DFT results

Task: estimate the r²SCAN result for Mg2MoO5 (space group Cc).
Answer: cell volume per atom 11.1 A^3/atom

Q: What does r²SCAN give for Na4RuO5 (space group C2)?
A: The cell volume per atom is 12.6 A^3/atom.

Q: What does r²SCAN+rVV10 give for As2Mn2Se5 (space group P-1)?
A: The cell volume per atom is 22.4 A^3/atom.

Q: What does r²SCAN+rVV10 give for In2S3 (space group Fddd)?
A: The cell volume per atom is 22.6 A^3/atom.
Measurements on In2S3 (R-3c) find a volume of 21.83 Å³/atom (diffraction).

Task: estimate the r²SCAN+rVV10 result for S5Sc2Zn2 (space group C2/m).
Answer: cell volume per atom 20.3 A^3/atom

Task: estimate the r²SCAN+rVV10 result for Bi5Ru3 (space group P-3).
Answer: cell volume per atom 27.6 A^3/atom

Q: What does r²SCAN+rVV10 give for Cu2CoSe3 (space group Cm)?
A: The cell volume per atom is 19.1 A^3/atom.

Task: estimate the r²SCAN+U result for BMnO5Y (space group P3c1).
Answer: cell volume per atom 10.8 A^3/atom

Task: estimate the r²SCAN result for B17Ir5Os12 (space group P3m1).
Answer: cell volume per atom 10.4 A^3/atom

Task: estimate the r²SCAN result for Al5Li3Mn8 (space group Pm-3m).
Answer: cell volume per atom 14.3 A^3/atom

Q: What does r²SCAN give for Ta2PtSn3 (space group P3m1)?
A: The cell volume per atom is 24.4 A^3/atom.

Q: What does r²SCAN+rVV10 give for Au3LaNi2Sb4 (space group Pc)?
A: The cell volume per atom is 21.1 A^3/atom.

Task: estimate the r²SCAN+rVV10 result for Ga2Sn2O5 (space group Cmmm).
Answer: cell volume per atom 16.7 A^3/atom

Task: estimate the r²SCAN+U result for AgCaCoF6 (space group Cc).
Answer: cell volume per atom 12.9 A^3/atom

Task: estimate the r²SCAN+rVV10 result for Fe8NbScZr2 (space group R3m).
Answer: cell volume per atom 14.3 A^3/atom

Task: estimate the r²SCAN+rVV10 result for As2Ga3Sb (space group C222_1).
Answer: cell volume per atom 24.4 A^3/atom

Task: estimate the r²SCAN+rVV10 result for Br6GaHo (space group P-1).
Answer: cell volume per atom 32.1 A^3/atom

Q: What does HSE06 give for WO2 (space group Pbcn)?
A: The cell volume per atom is 10.8 A^3/atom.
In experiments on WO2 (P21/c), the volume is 11.09 Å³/atom (diffraction).

Q: What does r²SCAN give for VMo2N3 (space group Pmn21)?
A: The cell volume per atom is 9.5 A^3/atom.

Task: estimate the r²SCAN+rVV10 result for disilver sulfide (Ag2S) (space group Cmcm).
Answer: cell volume per atom 19.4 A^3/atom
In experiments on Ag2S (P21/c), the volume is 17.97 Å³/atom (diffraction).

Q: What does r²SCAN give for Al3Si (space group P2_1/m) (nonmagnetic calculation)?
A: The cell volume per atom is 17.9 A^3/atom.

Task: estimate the r²SCAN result for PtRhZn2 (space group Fm-3m).
Answer: cell volume per atom 13.6 A^3/atom

Q: What does r²SCAN give for SiTi4 (space group R-3m)?
A: The cell volume per atom is 16.2 A^3/atom.

Q: What does r²SCAN+U give for AgCrO4V (space group Pmmn)?
A: The cell volume per atom is 12.8 A^3/atom.

Task: estimate the r²SCAN+rVV10 result for N6SnW2Zr (space group P-3).
Answer: cell volume per atom 13.8 A^3/atom

Task: estimate the r²SCAN+U result for Cr2F15LiRe2 (space group P6_322).
Answer: cell volume per atom 12.4 A^3/atom

Q: What does r²SCAN+U+rVV10 give for Co3O5Te (space group P1)?
A: The cell volume per atom is 12.4 A^3/atom.

Task: estimate the r²SCAN result for Y4ZrSi (space group Cm).
Answer: cell volume per atom 28.8 A^3/atom

Task: estimate the r²SCAN result for AgCoMoSiVZn (space group P4/nmm).
Answer: cell volume per atom 13.9 A^3/atom

Q: What does r²SCAN give for BiMn2O3ScSr (space group I4mm)?
A: The cell volume per atom is 16.9 A^3/atom.

Q: What does r²SCAN give for Sr3Al5P (space group Pmmn)?
A: The cell volume per atom is 25.8 A^3/atom.

Q: What does r²SCAN+rVV10 give for IrSbZn2 (space group P4_2nm)?
A: The cell volume per atom is 19.3 A^3/atom.